BaZn2SnCl8 (P-3) / r²SCAN+rVV10 / size of the Zn NMR quadrupolar coupling C$_{Q}$ 0.385 MHz / highest zero-field quadrupole resonance frequency of the Zn nuclei 0.115 MHz / electric field gradient V$_{zz}$ at Sn -4.98 ×10²¹ V/m² / EFG asymmetry parameter η at the Sn site 0.00
KAg3Te2 (C2/m) / r²SCAN+rVV10 / volume per atom 27.1 Å³ per atom [expt.: volume 27.66 Å³/atom (diffraction)]